C5H9NO2PbS (P21): theory against experiment

Volume. Measurements give 9.93 Å³/atom (123 K, diffraction). Calculations give 9.67 Å³/atom with r2SCAN+rVV10.